optB88-vdW gives β-tungsten oxide (W10O29) a heat of formation of -2.38 eV/atom. Experiment gives it a formation enthalpy of -16200 kJ/mol for W20O58 (monoclinic).

B3LYP predicts that rock-salt NaH has a heat of formation of -0.31 eV/atom. Measurements on it find a formation enthalpy of -13.6 kcal/mol (298 K).

DFT (PBE) predicts that orthorhombic PtLa (#63) has a heat of formation of -1.17 eV/atom. In the lab, PtLa (Cmcm) shows a formation enthalpy of -199 kJ/mol (298 K, high temperature calorimetry).

PET-OMat (a learned potential that was trained on PBE), at its own relaxed structure and not DFT's predicts that Heusler Co2TiAl (Fm-3m) has a heat of formation of -0.62 eV/atom. In experiments on it, the formation enthalpy is -220 kJ/mol (powder, 298 K, high-temperature direct synthesis calorimetry).

SCAN predicts that SbSeI (Pnma) has a heat of formation of -0.29 eV/atom. Measurements on SbSeI (Pnma) find a formation enthalpy of -77.31 kJ/mol (powder, 298 K, electromotive force).

DFT-LDA gives pseudowollastonite-type SrSiO3 a heat of formation of -3.35 eV/atom. Measurements on SrSiO3 (C2/c) find a formation enthalpy of -1633.9 kJ/mol, or -3.3868 eV/atom (298 K).

PET-OMATPES (a learned potential that was trained on r2SCAN), at its own relaxed structure and not DFT's predicts that TiAl3-type Pd3Ta has a heat of formation of -0.48 eV/atom. In experiments on it, the formation enthalpy is -144.4 kJ/mol (direct synthesis calorimetry at 1473 K).

r2SCAN, corrected for spin-orbit coupling gives orthorhombic Cs2Sb (#62) a heat of formation of -0.59 eV/atom.

RPBE predicts that erlichmanite (OsS2) has a heat of formation of -0.23 eV/atom. Measurements on OsS2 (Pa-3) find a formation enthalpy of -34.9 kcal/mol, or -0.504 eV/atom (298 K).

r2SCAN meta-GGA gives orthorhombic Ca10Ge16B6O51 (#32) a heat of formation of -2.43 eV/atom.

r2SCAN+D4 predicts that chalcopyrite CdSiAs2 (I-42d) has a heat of formation of -0.20 eV/atom. When it is measured, the formation enthalpy is -74.5 kJ/mol.

SCAN gives MnWO4 (P2/c) a heat of formation of -2.27 eV/atom. As measured, it has a formation enthalpy of -1305 kJ/mol (monoclinic, 298 K).

PBE0 predicts that RbTi2(PO4)3 (R-3c) has a heat of formation of -2.71 eV/atom.

vdW-DF3-opt2 gives Na3As-type Na3Sb a heat of formation of -0.45 eV/atom. Measurements on it find a formation enthalpy of -219.5 kJ/mol (298 K).

PBE0 predicts that wurtzite-stannite CdCu2SiS4 has a heat of formation of -0.67 eV/atom.

r2SCAN, corrected for spin-orbit coupling predicts that CaPtO3 (Cmcm) has a heat of formation of -1.81 eV/atom.